Calculated properties

BCeCrO₅ (C2/c, No. 15)
functional: r2SCAN+U
volume per atom: 10 A^3/atom

CoO₃Sm perovskite
functional: r2SCAN+U
volume per atom: 11 A^3/atom
observed: volume = 10.59 Å³/atom (diffraction)

MgMo2Rh3 (P4/mmm)
functional: r²SCAN
volume per atom: 15 A^3/atom

RbVO(PO4) (P212121)
functional: r2SCAN+U
volume per atom: 16 A^3/atom
observed: volume = 15.62 Å³/atom (296 K, diffraction)

Br₄CoCu₂ (I4̄2m, No. 121)
functional: r2SCAN+U+rVV10
volume per atom: 24 A^3/atom

Mn₄P₄V₅ (I4/m, No. 87)
functional: r²SCAN
volume per atom: 12 A^3/atom

In₅RhU (P4/mmm, No. 123)
functional: r²SCAN
volume per atom: 23 A^3/atom

Ge₂W (I4/mmm, No. 139)
functional: r²SCAN
volume per atom: 15 A^3/atom

GaRh₂Sr₂ (C2/c, No. 15)
functional: r²SCAN
volume per atom: 23 A^3/atom

AcPdSb (P63/mmc)
functional: r2SCAN+rVV10
volume per atom: 27 A^3/atom

RbKYb2P2 (P4mm)
functional: r2SCAN+rVV10
volume per atom: 31 A^3/atom

Th2N2Se (P63/mmc)
functional: r²SCAN
volume per atom: 20 A^3/atom